DFT results

When Bi substituting for Mo (BiMo) in a sheet of molybdenum telluride MoTe2 (doped with 25% bismuth) is calculated with DFT-r2SCAN (remark: doubtful), the work function is 4.67 eV. When the (10-10) intermetallic AuCuIn2 surface (P-3m1) (film 7.3 angstroms in thickness) is calculated with DFT-PBEsol, the work function is 3.99 eV. When Ta substituting for Mo (TaMo) in a sheet of molybdenum selenide MoSe2 (+0.5% in-plane biaxial strain, 1 in 12 substituted) is calculated with DFT-PBEsol, the work function is 5.43 eV. When the (1 1 0) CsCl-type ZrRu surface (film 18.3 angstroms in thickness) is calculated with DFT-PBE, the work function is 4.27 eV. We ran DFT-r2SCAN on a slab model of the (110) surface of scandium sulfide ScS (t ≈ 9 Å, outermost Sc atoms replaced with Pb) and found that its work function is 2.97 eV. We ran DFT-PBEsol on the (0 0 1) MnP-type PdSi surface (Pnma) (film 6.1 angstroms in thickness) and found that its work function is 4.58 eV. We ran DFT-r2SCAN on a (0 0 1)-oriented surface of ruthenium oxide RuO2 (P4_2/mnm) (film 7.7 angstroms in thickness) and found that its work function is 4.35 eV. Measurements on RuO2 (tetragonal, P42/mnm) find a work function of 5.2 eV. When a sheet of 1T-TaS2 (P-3m1) (2 layers) is calculated with rev-vdW-DF2, the work function is 5.30 eV. Measurements on TaS2 (P-3m1) find a work function of 5.2 eV. We ran DFT-PBE on the (11-20) AlWCN surface (P3m1) (film 7.8 angstroms in thickness) and found that its work function is 4.17 eV. When the (110) surface of AuInSn (I4mm) (9.3 Å film) is calculated with DFT-PBE, the work function is 4.13 eV. We ran DFT-PBEsol on a 2D form of Sn2GeTeSe5 (remark: doubtful) and found that its work function is 5.24 eV. We ran DFT-PBE on the (1 1 0) B2 FeAl surface (film 8.1 angstroms in thickness) and found that its work function is 4.57 eV. When a (10-10)-oriented surface of manganese cobalt sulfide MnCoS2 (P-3m1) (film 5.7 angstroms in thickness) is calculated with DFT-PBEsol, the work function is 5.17 eV. We ran vdW-DF-cx on the (110) surface of CoN (F-43m) (7.5 Å film) and found that its work function is 5.16 eV. We ran DFT-PBEsol on a (11-20)-oriented surface of zirconium tantalum carbide ZrTaC2 (R-3m) (film 8.0 angstroms in thickness) and found that its work function is 3.66 eV. When the (001) surface of rock-salt NbC (Fm-3m) (9.0 Å film) is calculated with DFT-PBE, the work function is 3.59 eV. Measurements on NbC (Fm-3m) find a work function of 4.02 eV (298 K).